First-principles data

Crystal; Space group; Case; Functional; Remark; Result; measured
hexagonal ordered GaSe0.25S0.75; P-6m2; -; GLLB-SC; -; harmonic mean of the directional hole effective masses 0.432 m₀; -
kalsilite AlKSiO4; P31c; -; PBEsol; doubtful; harmonic mean of the directional hole effective masses 1.883 m₀; -
trigonal Mn2NCl; P3m1; ↑↓↑↓ spin stacking of (11-20) planes; PBEsol; -; net magnetization 0.00 Bohr magnetons per atom; -
In2PtBi2; C2/c; -; PET-OMat-S (machine-learned potential); -; "arithmetic mean of the Voigt and Reuss shear moduli 15.88 GPa; VRH Young's modulus 43.38 GPa"; -
trigonal ordered AlSe0.75S0.25; P3m1; -; PBE+D3(BJ); -; electron effective mass 0.48 m₀; -
tetragonal MnNi; P4/mmm; uniaxial [001] strain of +1.5%; PBEsol; -; volume per atom 11.0 Å3/atom; unstrained MnNi (P4/mmm): volume = 11.89 Å³/atom (diffraction)
monoclinic Sc2InBN4; Cm; under biaxial strain of +0.75% in the (010) plane; PBEsol; -; electron effective mass 0.19 m₀; -
trigonal ordered Na0.5Li2.5Sb; P3m1; -; HSE06; -; calculated energy band gap 1.17 eV; -
CdSnSb2; R3m; -; PBEsol; -; "density 5.732 g/cm^3; mean distance to the closest neighbouring atom 2.783 angstrom; unit-cell edge length a 4.622 angstrom; c 22.29 angstrom; mean bond length between the Sb site and its 4 nearest neighbours 2.827 angstrom"; -
monoclinic Ga4GeSe8; C2/m; -; HSE06@PBE; -; calculated energy band gap 0.67 eV; -
tetragonal BiGa3In3Li; P4mm; -; PBEsol; -; "density 7.253 g/cm^3; mean distance to the closest neighbouring atom 2.943 angstrom; unit-cell edge length a 4.555 angstrom; c 8.493 angstrom; mean bond length between the In site and its 13 nearest neighbours 3.297 angstrom"; -
rhombohedral MnS; R-3m; -; PBE; -; calculated energy band gap 0.47 eV; -
monoclinic ordered Sn0.0625Ge0.1875Si0.75; Cm; -; PBEsol; -; "unit-cell edge length a 17.06 angstrom; b-axis length 3.921 angstrom; c 12.99 angstrom; density 3.287 g/cm^3; mean distance to the closest neighbouring atom 2.372 angstrom; lattice angle β of the conventional cell 128.5 deg"; -
monoclinic CdPb3Se4; C2/m; under biaxial strain of -1.5% in the (100) plane; PBE0@PBE; -; calculated lowest direct band-gap energy E_dir 1.759 eV; -
MgCdSe2; P3m1; P3m1 order with 12% unlike pairs; PBE; -; E_form -0.94 eV atom⁻¹; -
monoclinic HfCdSi2O7; C2; -; RPBE; doubtful: it includes the strain energy of another functional's geometry; E_form -2.66 eV atom⁻¹; -
TaNbP2; Imm2; -; HSE06; doubtful: the step to a band edge, which was taken from another method's bands, may not hold here; calculated energy band gap 0.00 eV; -
nevskite (BiSe); -; (0001) plane strained biaxially by -2.4%, remaining dimensions unchanged; LDA; -; "strain energy 13.69 meV atom⁻¹; average in-plane normal stress (+ tensile, − compressive) -3.349 GPa"; -
monoclinic Ni3PdGe4; Pm; uniaxial [100] strain of -1%; PBEsol; -; "distance from Ge to its farthest first-shell neighbor 2.810 angstrom; average strain perpendicular to the loading direction 0.373 %"; -
CdSnS3; R3m; +3% uniaxial strain along [1-100]; PBE+D3; -; calculated energy band gap 0.00 eV; -
orthorhombic Ga3P2Sb; Imm2; -; PBE+D3(BJ); -; E_form -0.30 eV atom⁻¹; -
orthorhombic ordered Zr0.5Ti0.5S2; Cmmm; -; PBEsol; -; volume per atom 20.8 Å3/atom; -
cubic Sn3PtGd; Pm-3m; -; PBE+U; -; net magnetization 1.46 Bohr magnetons per atom; -
CdF2; -; sheet, +3% biaxial strain in its plane; PBE; -; "mean distance to the closest neighbouring atom 2.306 angstrom; separation of the outermost nuclei along the surface normal 1.854 angstrom; min. Cd–1NN distance 2.306 angstrom; distance from Cd to its farthest first-shell neighbor 2.306 angstrom"; -
TiHf2S6; -; sheet, -0.75% in-plane biaxial strain; PET-OMat-S (machine-learned potential); -; "strain energy 1.253 meV atom⁻¹; mean in-plane stress (σ_xx + σ_yy)/2 (negative in compression) -0.739 N/m"; -
rhombohedral HgPbSeTe; R3m; -; PBEsol; -; E_form -0.23 eV atom⁻¹; -
monoclinic Cd3TeO6; -; under biaxial strain of -1.5% in the (010) plane; PBEsol; -; electron effective mass 0.17 m₀; -
NaLiNbO2; P3m1; -; PBE; -; density of states within about 0.2 eV of the Fermi energy 0.356 states/eV per atom; -
cubic SiIn; Fm-3m; -; PBEsol; -; "density of states within about 0.2 eV of the Fermi energy 0.473 states/eV per atom; Fermi-surface average of v_F 12.52 10⁵ m/s; energy relative to the I-4m2 phase 15.28 meV atom⁻¹"; -
trigonal ReMo; P3m1; under 16 GPa; PBE; -; calculated energy band gap 0.00 eV; ReMo (phase not stated) at ambient pressure: band gap = 0 eV (a metal, no gap)
CuAu-ordered GaP0.5As0.5; -; -; HSE06; -; calculated lowest direct band-gap energy E_dir 2.006 eV; GaP0.5As0.5 (alloy, F-43m): smallest direct gap = 2.04 eV (polycrystal, 1e+17 carriers per cm³, 300 K, electroreflectance)
hexagonal GaAs; P63/mmc; -; CHGNet 0.3.0 (machine-learned potential); -; incompressibility 41 GPa; GaAs (F-43m): bulk modulus = 74.66 GPa (298 K, isothermal)